{"formula": "LaGa6Al", "sg": "#123", "case": "uniaxially strained by +3% along [110]", "xc": "OFR2", "electronic density of states near the Fermi level (within about 0.2 eV) [states/eV per atom]": 0.371}
{"formula": "NbWNi2Rh2", "sg": "#44", "xc": "PBEsol", "electronic density of states near the Fermi level (within about 0.2 eV) [states/eV per atom]": 1.203}
{"formula": "PdCo3", "sg": "#194", "case": "120° magnetic order", "xc": "r2SCAN", "electronic density of states near the Fermi level (within about 0.2 eV) [states/eV per atom]": 1.400, "maximum atom-resolved spin moment [μB]": 1.762}
{"formula": "GdZn2Ge2", "sg": "I4/mmm", "xc": "BEEF-vdW", "electronic density of states near the Fermi level (within about 0.2 eV) [states/eV per atom]": 0.399, "spin polarization near the Fermi level [%]": -22.16, "maximum atom-resolved spin moment [μB]": 6.708}
{"formula": "Nb5W4Co", "sg": "#123", "xc": "r2SCAN", "remark": "not the ground state; doubtful", "electronic density of states near the Fermi level (within about 0.2 eV) [states/eV per atom]": 0.716, "isotropic shear modulus μ (Hill approximation) [GPa]": 69.51, "isotropic Young's modulus in the Voigt–Reuss–Hill (VRH) scheme [GPa]": 189.8, "C11 [GPa]": 383.0, "C12 [GPa]": 170.2, "C13 [GPa]": 159.4}
{"formula": "TiVGe2", "sg": "#25", "case": "+3% (100) biaxial strain, out-of-plane dimension fixed", "xc": "PBEsol", "electronic density of states near the Fermi level (within about 0.2 eV) [states/eV per atom]": 0.666, "mean magnitude of the group velocity on the Fermi surface [10⁵ m/s]": 3.956, "energy relative to the unstrained structure [meV per atom]": 26.49, "average in-plane stress (σ_xx + σ_yy)/2 (tensile > 0) [GPa]": 9.181}
{"formula": "Fe2PtMnNi4", "sg": "#123", "xc": "mBEEF", "electronic density of states near the Fermi level (within about 0.2 eV) [states/eV per atom]": 0.717, "spin polarization near the Fermi level [%]": -55.51, "maximum atom-resolved spin moment [μB]": 3.493}
{"formula": "LiScInAl", "sg": "#47", "xc": "r2SCAN", "electronic density of states near the Fermi level (within about 0.2 eV) [states/eV per atom]": 0.357, "mean magnitude of the group velocity on the Fermi surface [10⁵ m/s]": 6.662}
{"formula": "Ni2In", "sg": "#63", "case": "uniaxially strained by +3% along [100]", "xc": "PBEsol", "electronic density of states near the Fermi level (within about 0.2 eV) [states/eV per atom]": 0.709, "energy relative to the unstrained structure [meV per atom]": 2.221, "uniaxial stress (tension positive) [GPa]": 2.035}
{"formula": "PdTe6Br2", "sg": "P-1", "xc": "rev-vdW-DF2", "electronic density of states near the Fermi level (within about 0.2 eV) [states/eV per atom]": 0.269, "isotropic shear modulus μ (Hill approximation) [GPa]": 10.84, "isotropic Young's modulus in the Voigt–Reuss–Hill (VRH) scheme [GPa]": 28.99, "ν_VRH": 0.337}
{"formula": "L12 Mn3Ge", "case": "-0.8% isotropic strain within the (111) plane", "xc": "WC", "electronic density of states near the Fermi level (within about 0.2 eV) [states/eV per atom]": 1.248, "mean magnitude of the group velocity on the Fermi surface [10⁵ m/s]": 1.350, "spin polarization near the Fermi level [%]": -43.96, "maximum atom-resolved spin moment [μB]": 2.294, "expt.": "unstrained Mn3Ge (Pm-3m): ordered moment 0.87 μB (powder, for Mn, saturation magnetisation per Mn)"}
{"formula": "HfNiC2", "sg": "#129", "xc": "r2SCAN", "electronic density of states near the Fermi level (within about 0.2 eV) [states/eV per atom]": 0.267, "isotropic shear modulus μ (Hill approximation) [GPa]": 119.3, "isotropic Young's modulus in the Voigt–Reuss–Hill (VRH) scheme [GPa]": 308.5, "C11 [GPa]": 396.5, "C12 [GPa]": 188.3, "C13 [GPa]": 132.1}